Sr2TiGeO6 in Fm-3m by GGA-PBEsol → calculated band gap 2.8 eV
Be2Cd3S4Te in I-4m2 by HSE → calculated band gap 1.4 eV
ordered Hf0.5Zr0.5Si in P2_1/m by optB86b-vdW → volume 17 Å³ per atom
MoAg in P4/mmm, (001)-plane biaxial strain: +2.4% by LDA → density of states within about 0.2 eV of the Fermi level 0.705 states/eV per atom, mean Fermi velocity 5.915 10⁵ m/s, mean in-plane stress, positive in tension 8.338 GPa
ordered W0.5Mo0.5Al5 in P312, under 4 GPa by MS2 → density of states within about 0.4 eV of the Fermi level 0.169 states/eV per atom
CaHfFe4 in P-6m2, ferromagnetic order by GGA-PBEsol → density of states within about 0.4 eV of the Fermi level 0.999 states/eV per atom, spin polarisation near the Fermi level -3.04 %, largest spin moment on one atom 1.659 μB
Ti4C3N in R-3m, (0001)-plane biaxial strain: -2.4% by CHGNet 0.3.0 (machine-learned potential) → energy relative to the unstrained cell 14.30 meV/atom, mean in-plane stress, positive in tension -9.985 GPa
TiMoN2 in P-3m1, (0001) in-plane biaxial strain of +1.5%, no out-of-plane cell relaxation by PET-OMat-S (machine-learned potential) → energy relative to the unstrained cell 8.357 meV/atom, mean in-plane stress, positive in tension 8.615 GPa
Sn2GeSiO8 in Cmmm, (001) in-plane biaxial strain of +4.5%, no out-of-plane cell relaxation by GGA-PBE → energy relative to the unstrained cell 47.63 meV/atom, mean in-plane stress, positive in tension 13.62 GPa
ordered W0.75Mo0.25S2 in P-6m2 by rev-vdW-DF2 → formation energy -1.0 eV per atom
HfNb2V3N6 in P3m1, uniaxial [11-20] strain of -1% by GGA-PBE → mean transverse strain 0.233 %
VPtS4 in C2/m by GGA-PBE → magnetic moment 0.2 μB per atom
GeSi3C3Sn in P3m1, (0001)-plane biaxial strain: +1.5% by GGA-PBEsol → lattice constant a 3.403 Å, lattice constant c 11.32 Å, density 4.559 g/cm³, mean distance to the nearest neighbour 1.963 Å, shortest distance from Si to its first shell of neighbours 1.878 Å, longest distance from Si to its first shell of neighbours 2.042 Å
cubic strontium chloride by r2SCAN+D3(BJ)-ATM → volume 28 Å³ per atom; vs observed: volume = 28.23 Å³/atom (diffraction)
Sr2HfRuO6 in I4/m, -1% biaxial strain in the (001) plane by MACE-MPA-0 (machine-learned potential) → volume 13 Å³ per atom
MnFePd3Ni3 in Amm2 by GGA-PBEsol → longest distance from Ni to its first shell of neighbours 2.663 Å
SnPtSe4, sheet by PBE0@PBE → calculated smallest direct gap 2.504 eV
Pb2Cd3ZnSe6 in P4/mmm, under 0.5 GPa by PET-OMAD-S (machine-learned potential) → volume 24 Å³ per atom
Te2V2O9 in Fdd2, (001)-plane biaxial strain: +1% by GGA-PBE → volume 14 Å³ per atom; vs observed: unstrained Te2V2O9 (Fdd2): volume = 13.21 Å³/atom (diffraction)
AlB5N6 in R32, (0001)-plane biaxial strain: +2% by PBE+D3(BJ) → volume 10 Å³ per atom
CdPbPF in P-6m2 by LAK → density of states within about 0.2 eV of the Fermi level 0.202 states/eV per atom, mean Fermi velocity 6.663 10⁵ m/s
AlCoPtNi in Pmmm, uniaxial [001] strain of -1% by PET-OMat-S (machine-learned potential) → volume 13 Å³ per atom
rock-salt lithium chloride in Fm-3m by GLLB-SC → hole mass (harmonic mean over directions) 1.255 m_e
Ni2Cu3 in R-3m, uniaxial [0001] strain of +3% by GGA-PBEsol → mean transverse strain -0.692 %
calcium hydride fluoride in F-43m by GW (G0W0 from PBE) → calculated band gap 8.0 eV
GeSiS2Se2 in C2 by GW (G0W0 from PBEsol) → calculated smallest direct gap 2.917 eV
PbF2 in Fm-3m by LDA → static dielectric constant 24; vs observed: static permittivity = 29.3 (cubic, temperature doubtful, printed as about 20 K)
Fe4NiB2As in I4/mcm by GGA-PBE → magnetic moment 0.8 μB per atom
Ga3B3N5P in P-6m2 by LDA → calculated band gap 0.2 eV
GdPd in Cmcm, -1% uniaxial strain along [010] by GGA-PBEsol → magnetic moment 3.6 μB per atom
SnGeBi4Se8, freestanding sheet by vdW-DF-cx (remark: doubtful: it includes the strain energy of another functional's geometry) → formation energy -0.3 eV per atom
InPb in Pm-3m by GGA-PBE → volume 30 Å³ per atom